Simulation summary

According to r2SCAN meta-GGA, AlCrVO7 (space group #2) (element: Li) has an average Li intercalation voltage of 3.05 V and a Li insertion capacity of 108 mAh/g.
According to r2SCAN meta-GGA, MnFeCo3 (space group R3m) has a magnetization M of 2.36 μB/atom.
According to revPBE+D3, (C4H8O2)(Cl2) (space group #12) has a mass density of 1.57 g cm⁻³.
At the r²SCAN+rVV10 level, BaLu2Te4 (space group C2/m) shows a magnetization M of 0.00 μB/atom.
At the r2SCAN meta-GGA level, lanthanum(III) iodide (LaI3) (space group #87) shows a volume per atom of 52.5 Å³/atom.
At the r2SCAN meta-GGA level, Ti3SbN (space group #63) shows a calculated energy band gap of 0.00 eV.
At the r2SCAN meta-GGA level, Sr4FeIrO8 (space group Cmmm) shows a volume per atom of 13.8 Å³/atom.
According to r2SCAN meta-GGA, VCoB8 (space group #43) has a magnetization M of 0.06 μB/atom.
At the r2SCAN meta-GGA level, cubic trivanadium silicide (treated as non-magnetic) shows a volume per atom of 12.8 Å³/atom. In the lab, V3Si (Pm-3n) shows a volume of 13.30 Å³/atom (diffraction).
According to HSE06 hybrid DFT, CoSb3 (space group Im-3) has a calculated energy band gap of 0.79 eV. As measured, CoSb3 (Im-3) has a band gap of 0.23 eV (skutterudite).
According to r²SCAN+D4, disulfur difluoride (S2F2) (space group #5) has a mass density of 2.05 g cm⁻³ and an energy above the lowest-energy combination of other phases of 172 meV/atom.
At the r²SCANh level, MgCdS2 (space group #122) shows a calculated energy band gap of 3.31 eV.
According to BEEF-vdW, Sc2Pb (space group P4/nmm) (remark: the magnetic order is undecided) has a maximum magnetic moment on an individual atom of 0.07 μB, a magnetization of 0.01 T, a modulus of the electron spin polarization P(EF) of 10 % and a min(E_non-FM) − EFM of 1 meV per magnetic atom.
According to r2SCAN meta-GGA, Ca2Mn3Sb2O12 (space group #149) has an enthalpy of formation of -2.17 eV atom⁻¹.
According to r2SCAN meta-GGA, NiBe4B (space group #160) has a magnetization M of 0.00 μB/atom.
According to r²SCAN+rVV10, TaNbS4 (space group #187) has a mass density of 5.70 g cm⁻³, an energy above the lowest-energy combination of other phases of -3 meV/atom and a D(EF) of 0.15 per eV per atom.
At the HSE06 hybrid DFT level, AgPbF6 (space group #84) shows a calculated energy band gap of 2.13 eV.
At the G0W0@HSE06 level, La2MnH7 (space group #166) (start: HSE06) shows a smallest direct quasiparticle gap from G0W0 on top of HSE06 of 2.18 eV and a G0W0 offset of the lowest direct gap above the band gap (HSE06 starting point) of 0.21 eV.
According to r2SCAN meta-GGA, KNaCr2Te4 (space group Imma) has an enthalpy of formation of -0.73 eV atom⁻¹.
According to r2SCAN meta-GGA, Mn5N3 (space group #139) has a volume per atom of 10.8 Å³/atom.
At the DFT (PBE) level, A15 Ta3Sb shows a shear modulus G of 83 GPa and an E of 216 GPa.
At the r2SCAN meta-GGA level, KAgZnF6 (space group #166) shows a mass density of 4.03 g cm⁻³, an energy above the lowest-energy combination of other phases of 79 meV/atom and a cohesive energy of 3.23 eV atom⁻¹.
At the r2SCAN meta-GGA level, BaSnS2 (space group #14) shows a mass density of 4.48 g cm⁻³, an energy above the lowest-energy combination of other phases of -19 meV/atom and a cohesive energy of 4.31 eV atom⁻¹. Experiment gives it a density of 4.65 g/cm³ (monoclinic, calculated from X-ray cell).
At the r²SCAN+rVV10 level, InTaCl6 (space group C2/c) shows a volume per atom of 25.8 Å³/atom.
According to r²SCAN+U, Ca2NiOsO6 (space group #14) has a mass density of 6.22 g cm⁻³, an energy above the lowest-energy combination of other phases of -30 meV/atom and a D(EF) of 0.24 per eV per atom.
At the r2SCAN meta-GGA level, PdThS2 (space group #62) shows a calculated energy band gap of 0.31 eV.
At the r²SCAN+rVV10 level, Na5Ag2Cl7 (space group #166) shows a mass density of 3.22 g cm⁻³, an energy above the lowest-energy combination of other phases of 4 meV/atom and a cohesive energy of 3.24 eV atom⁻¹.
According to r2SCAN meta-GGA, KCuMnTe2 (space group #119) has a volume per atom of 27.7 Å³/atom.
According to r2SCAN meta-GGA, GdBCO (Gd-123) has a maximum magnetic moment on an individual atom of 6.88 μB, a magnetization of 0.00 T, a modulus of the electron spin polarization P(EF) of 0.0 % and a min(E_non-FM) − EFM of -53 meV per magnetic atom. Measurements on Ba2GdCu3O7 (Pmmm) find an ordered moment of 7.4 μB (for Gd, neutron diffraction).
According to r2SCAN meta-GGA, Th2Pd2Sn (space group #127) has a volume per atom of 24.0 Å³/atom.
At the r2SCAN meta-GGA level, ScBe2C2 (space group #164) shows a magnetization M of 0.00 μB/atom.
According to r2SCAN meta-GGA, CaMg2Bi2 (space group #164) has a magnetization M of 0.00 μB/atom.